Calculated properties

When Ca$_{2}$GaSbO$_{6}$ (P4/mmm) is calculated with r²SCAN, the calculated smallest direct gap is 2.845 eV. When SnGeSiN$_{4}$ (Pm) (under uniaxial strain of -0.5% in the [100] direction) is calculated with HSE06@PBE, the calculated smallest direct gap is 3.008 eV. When HfSi$_{5}$N$_{8}$ (Pm) (in the GeSi$_{5}$N$_{8}$ lattice) is calculated with revPBE, the calculated smallest direct gap is 3.313 eV. Experiment gives ZnO (P63mc) a band gap of 3.2 eV (bulk). When ZnO (P42/mnm) is calculated with HSE06@PBE, the calculated smallest direct gap is 2.673 eV. When Hg$_{5}$Zn$_{3}$S$_{4}$Se$_{4}$ (Cm) is calculated with HSE06+D3(BJ), the calculated smallest direct gap is 0.649 eV. We ran GW (G0W0@PBE) on InGaAl2N4 (I-4) and found that its calculated smallest direct gap is 3.278 eV. When RuSe2 (Pnnm) is calculated with PBE0, the calculated smallest direct gap is 2.567 eV. When AlNbO4 (Pbcn) (+2.4% biaxial strain in the (001) plane) is calculated with LDA, the calculated smallest direct gap is 2.772 eV. We ran mBJ on YSc$_{2}$InN$_{4}$ (I4/mmm) (under uniaxial strain of -3% in the [110] direction) and found that its calculated smallest direct gap is 1.497 eV. When BaSr$_{2}$Ti$_{3}$O$_{9}$ (P4/mmm) is calculated with GGA-PBE, the calculated smallest direct gap is 2.160 eV. When Al4PSb3 (Pmm2) (+1% biaxial strain in the (001) plane) is calculated with PW91, the calculated smallest direct gap is 0.675 eV. When CuScBr$_{4}$ (C2/m) is calculated with WC, the calculated smallest direct gap is 0.334 eV. When Ge3SnI8 (P3m1) is calculated with LDA, the calculated smallest direct gap is 1.550 eV. As measured, unstrained Cd0.5Zn0.5Se (alloy, F-43m) has a band gap of 2.1 eV (experimental value quoted from Adachi's 2009 compilation). We ran HSE06@PBE on ordered Cd$_{0.5}$Zn$_{0.5}$Se (Cm) ((001) plane strained biaxially by -1.6%) and found that its calculated smallest direct gap is 1.784 eV. We ran LDA on RbGaO$_{2}$ (Fd-3m) ((001) plane strained biaxially by -1%) and found that its calculated smallest direct gap is 2.468 eV. As measured, CsH (Fm-3m) has a band gap of 4.4 eV (at zero pressure). We ran HSE on NaCl-type CsH and found that its calculated smallest direct gap is 2.800 eV. In the lab, unstrained MgSiO3 (enstatite, Pbca) shows a band gap of 8.8 eV (300 K, normal-incidence specular reflectance). We ran r²SCAN on MgSiO3 (R32) (-1.2% uniaxial strain along [1-100]) and found that its calculated smallest direct gap is 5.928 eV. We ran HSE on Li2BiNbO6 (R-3) (on the lattice of Li2TaNbO6) and found that its calculated smallest direct gap is 3.448 eV. We ran GW (G0W0@PBEsol) on PbTiO$_{3}$ (Pm-3m) (in the PbHfO$_{3}$ lattice) and found that its calculated smallest direct gap is 2.788 eV. We ran HSE06@PBE on InAl$_{2}$B$_{3}$N$_{6}$ (Amm2) and found that its calculated smallest direct gap is 2.981 eV. When LiSbTe2 (P-3m1) (-3% uniaxial strain along [0001]) is calculated with HSE06@PBE, the calculated smallest direct gap is 0.929 eV. We ran GGA-PBE on orthorhombic LaYO$_{3}$ (orthorhombic Pna2_1 symmetry before relaxation) and found that its calculated smallest direct gap is 4.451 eV. We ran PBE0@PBE on alpha-BeCl2 (Ibam) (+1.5% uniaxial strain along [001]) and found that its calculated smallest direct gap is 8.791 eV. When Zn$_{2}$ZrTiO$_{6}$ (C2/m) ((001) plane strained biaxially by -1%) is calculated with GGA-PBEsol, the calculated smallest direct gap is 2.550 eV. We ran HSE06@PBE on a 2D sheet of WSe$_{2}$ and found that its calculated smallest direct gap is 2.214 eV. When CrSe2 (1H (trigonal prismatic) monolayer, P63/mmc) is measured, the band gap is 0.75 eV (monolayer, film, nanostructure, scanning tunneling spectroscopy). We ran PBE0 on 2H-CrSe$_{2}$ (+2% (0001) biaxial strain, out-of-plane dimension fixed) and found that its calculated smallest direct gap is 1.770 eV. When ordered CdSe$_{0.5}$Te$_{0.5}$ (P3m1) is calculated with HSE06@PBE, the calculated smallest direct gap is 0.922 eV. When Ga$_{3}$Nb$_{3}$N$_{8}$ (Pm) ((100) plane strained biaxially by +2%) is calculated with HSE06@PBE, the calculated smallest direct gap is 3.435 eV. When cubic PbZrO$_{3}$ (Pm-3m) is calculated with TPSS, the calculated smallest direct gap is 2.430 eV. In experiments on unstrained Ga0.5In0.5P (alloy, F-43m), the band gap is 1.9 eV (298 K, direct, disordered, lattice-matched to GaAs, spectroscopic ellipsometry). When InGaP2 (Pmn21) (-2.25% biaxial strain in the (001) plane, other dimensions held) is calculated with HSE06@PBE, the calculated smallest direct gap is 1.829 eV. In the lab, unstrained CdZn5Se6 (alloy, F-43m) shows a band gap of 2.43 eV (295 K, free-exciton photoluminescence). When CdZn$_{5}$Se$_{6}$ (P3m1) (in the CdZn$_{5}$S$_{6}$ lattice) is calculated with PBEsol0, the calculated smallest direct gap is 3.273 eV. Experiment gives unstrained CuBiS2 (Pnma) a band gap of 1.65 eV. When CuBiS2 (Pnma) (+3.6% biaxial strain in the (001) plane) is calculated with HSE03, the calculated smallest direct gap is 1.085 eV.